{"compound": "BiIn5Ag2Ni2", "space_group": "P3m1", "method": "rSCAN", "average DOS within approximately ±0.2 eV of the Fermi level [states/eV per atom]": 0.458}
{"compound": "VGe2", "space_group": "P6222", "system": "(0001) biaxial strain, ε = +1%", "method": "optB86b-vdW", "remark": "doubtful: the average over energy may be far from the value at the Fermi level itself, and can even change the other way", "average DOS within approximately ±0.2 eV of the Fermi level [states/eV per atom]": 0.618}
{"compound": "NiIrCu6", "space_group": "P4/mmm", "system": "-1% biaxial strain in the (001) plane", "method": "DFT-r2SCAN", "average DOS within approximately ±0.2 eV of the Fermi level [states/eV per atom]": 0.717, "E_strain [meV/atom]": 0.740, "⟨σ∥⟩ (tension positive) [GPa]": -0.743}
{"compound": "TaTiHf4", "space_group": "Amm2", "method": "DFT-HSE06", "average DOS within approximately ±0.2 eV of the Fermi level [states/eV per atom]": 1.226}
{"compound": "OsV5Si2", "space_group": "P-4m2", "method": "r2SCAN-L", "average DOS within approximately ±0.2 eV of the Fermi level [states/eV per atom]": 0.495}
{"compound": "TiNi2Si6", "space_group": "P-3m1", "system": "-3% biaxial strain in the (0001) plane", "method": "DFT-HSE06", "average DOS within approximately ±0.2 eV of the Fermi level [states/eV per atom]": 0.242}
{"compound": "Fe3Cd2B2", "space_group": "Cmmm", "system": "on the lattice of Fe3Al2B2", "method": "DFT-r2SCAN", "average DOS within approximately ±0.2 eV of the Fermi level [states/eV per atom]": 0.362, "DOS spin polarization near EF [%]": -33.54, "maximum local spin moment [Bohr magnetons]": 2.592}
{"compound": "double perovskite MoCoBa2O6", "method": "DFT (LDA)", "average DOS within approximately ±0.2 eV of the Fermi level [states/eV per atom]": 0.433, "DOS spin polarization near EF [%]": -89.33, "maximum local spin moment [Bohr magnetons]": 2.574, "measured": "ordered moment 2 μB (for Co, 4 K, neutron diffraction)"}
{"compound": "Bi3InAg2", "space_group": "Amm2", "system": "(001) biaxial strain, ε = +1%", "method": "DFT-r2SCAN", "average DOS within approximately ±0.2 eV of the Fermi level [states/eV per atom]": 0.398}
{"compound": "Ta2Co3Al", "space_group": "Cmmm", "method": "SOGGA", "average DOS within approximately ±0.2 eV of the Fermi level [states/eV per atom]": 0.957}
{"compound": "InLi2SrGe", "space_group": "I4mm", "method": "BEEF-vdW", "average DOS within approximately ±0.2 eV of the Fermi level [states/eV per atom]": 0.487}
{"compound": "InAuSc", "space_group": "P-62m", "method": "HSE12s", "average DOS within approximately ±0.2 eV of the Fermi level [states/eV per atom]": 0.204}
{"compound": "fcc Ag", "system": "(110) biaxial strain, ε = -0.75%", "method": "DFT-PBEsol", "average DOS within approximately ±0.2 eV of the Fermi level [states/eV per atom]": 0.261, "mean magnitude of the group velocity on the Fermi surface [10⁵ m/s]": 14.25, "E_strain [meV/atom]": 0.906, "⟨σ∥⟩ (tension positive) [GPa]": -1.364}
{"compound": "L12 PtNi3", "space_group": "Pm-3m", "system": "+3.6% shear strain between [110] and [001]", "method": "DFT-r2SCAN", "remark": "doubtful: the cells may be in different spin or electronic states, so their differences needn't come from the stated change", "average DOS within approximately ±0.2 eV of the Fermi level [states/eV per atom]": 1.162, "mean magnitude of the group velocity on the Fermi surface [10⁵ m/s]": 2.989, "DOS spin polarization near EF [%]": -73.69, "E_strain [meV/atom]": 4.909, "τ_shear [GPa]": 4.311}
{"compound": "Au3Sr4Sb", "space_group": "I4/mmm", "system": "(001) biaxial strain, ε = +2%", "method": "r2SCAN+SOC", "average DOS within approximately ±0.2 eV of the Fermi level [states/eV per atom]": 0.464, "E_strain [meV/atom]": 5.685, "⟨σ∥⟩ (tension positive) [GPa]": 1.580}
{"compound": "CoPt2", "space_group": "I4/mmm", "system": "-1% biaxial strain in the (001) plane", "method": "DFT-r2SCAN", "average DOS within approximately ±0.2 eV of the Fermi level [states/eV per atom]": 0.688, "mean magnitude of the group velocity on the Fermi surface [10⁵ m/s]": 5.489, "DOS spin polarization near EF [%]": -51.52, "maximum local spin moment [Bohr magnetons]": 2.182}